DFT results

Task: estimate the the RPA on the volume (on r2SCAN's orbitals) result for Be<sub>2</sub>PN<sub>3</sub> [Cmc2<sub>1</sub>].
Answer: RPA atomic volume 7.81 Å³/atom

Q: What does DFT-HSE06 give for ordered ZnSe<sub>0.25</sub>S<sub>0.75</sub> [I-42m]?
A: The calculated smallest direct band-gap energy E<sub>g</sub>,dir is 3.09 eV.

Task: estimate the DFT-r2SCAN result for NaSi<sub>2</sub>O<sub>4</sub>(OH) [C2/m].
Answer: average volume per atom 11.9 Å³/atom

Task: estimate the DFT-r2SCAN result for ordered CuTe<sub>0.5</sub>S<sub>0.5</sub> [P-4m2].
Answer: formation energy per atom -0.19 eV atom⁻¹

Task: estimate the DFT-r2SCAN result for LaNi [Cmcm] (non-spin-polarized).
Answer: average volume per atom 22.7 Å³/atom

Task: estimate the DFT-r2SCAN result for MgBeS<sub>2</sub> [I-42d].
Answer: incompressibility 76 GPa

Task: estimate the DFT-HSE06 result for Ga<sub>2</sub>Si<sub>2</sub>O<sub>7</sub> [P2<sub>1</sub>/c].
Answer: calculated smallest direct band-gap energy E<sub>g</sub>,dir 5.86 eV and calculated SOC-corrected band gap 5.83 eV

Q: What does DFT-r2SCAN give for VTcGa [P4/mmm]?
A: The average volume per atom is 14.2 Å³/atom.

Task: estimate the DFT-r2SCAN result for TaNiB<sub>2</sub> [Pnma].
Answer: exothermicity of the N<sub>2</sub> uptake reaction 4.15 eV per molecule and first-step N<sub>2</sub> uptake by mass 5.4 %

Measurements on CrFeAs (P-62m) find an ordered moment of 0.89 μB (single crystal, for Cr, 2.5 K, single-crystal neutron diffraction).
Task: estimate the DFT-r2SCAN result for CrFeAs [P-62m].
Answer: largest atomic magnetic moment 3.45 μ_B, μ<sub>0M</sub> 0.31 T, absolute value of the spin polarization at E<sub>F</sub> 60 % and energy of the lowest non-ferromagnetic order relative to the ferromagnetic state -109 meV per magnetic atom

Task: estimate the DFT-r2SCAN result for BaLa<sub>2</sub>Fe<sub>2</sub>O<sub>7</sub> [I4/mmm].
Answer: formation energy per atom -2.83 eV atom⁻¹

Task: estimate the r2SCAN+rVV10 result for BaCuTeF [P21/m].
Answer: average volume per atom 22.5 Å³/atom

Task: estimate the DFT-r2SCAN result for LaIr<sub>2</sub>O<sub>6</sub> [P-31m].
Answer: density 8.39 g/cm³, energy relative to the most stable decomposition products 55 meV/atom and crystal binding energy relative to isolated atoms 5.55 eV atom⁻¹

In experiments on Al2Si2O7 (metakaolinite), the formation enthalpy is -792.7 kcal/mol (298 K).
Task: estimate the PBE0 result for Al<sub>2</sub>Si<sub>2</sub>O<sub>7</sub> [C2/c].
Answer: formation energy per atom -3.03 eV atom⁻¹

Q: What does DFT-r2SCAN give for YAlCO [R-3m]?
A: The density is 4.47 g/cm³, the energy relative to the most stable decomposition products is 19 meV/atom and the crystal binding energy relative to isolated atoms is 6.39 eV atom⁻¹.

Task: estimate the DFT-HSE06 result for InAsS<sub>4</sub> [I-4].
Answer: calculated bandgap 3.04 eV

Measurements on MgAl2O4 (Fd-3m) find a density of 3.58 g/cm³ (spinel).
Task: estimate the derived from the RPA on the volume (on r2SCAN's orbitals) result for magnesium aluminate spinel [Fd-3m].
Answer: density (RPA) 3.549 g/cm³

Q: What does r2SCAN+rVV10 give for a Li<sub>2</sub>BeI<sub>4</sub>(116) slab [I-4]?
A: The surface energy is 0.31 J m⁻².

Task: estimate the DFT-HSE06 result for SrScSi<sub>4</sub>N<sub>7</sub> [P6<sub>3</sub>mc].
Answer: calculated smallest direct band-gap energy E<sub>g</sub>,dir 4.47 eV and calculated SOC-corrected band gap 4.34 eV

Task: estimate the DFT-r2SCAN result for Heusler Co<sub>2</sub>VAl.
Answer: average volume per atom 11.7 Å³/atom

Task: estimate the DFT-r2SCAN result for CeMnNi4 [F-43m].
Answer: average volume per atom 13.8 Å³/atom

Q: What does DFT-r2SCAN give for an Y<sub>2</sub>BC<sub>2</sub>(110) slab [I4/mmm]?
A: The surface energy is 1.20 J m⁻².

Q: What does DFT-r2SCAN give for Li<sub>8</sub>TiO<sub>6</sub> [R-3]?
A: The incompressibility is 111 GPa.

In experiments on Fe2O3 (R-3c), the formation enthalpy is -824.25 kJ/mol (298.15 K).
Task: estimate the DFT-r2SCAN result for Fe<sub>2</sub>O<sub>3</sub> (ferric oxide) [Ia-3].
Answer: formation energy per atom -1.63 eV atom⁻¹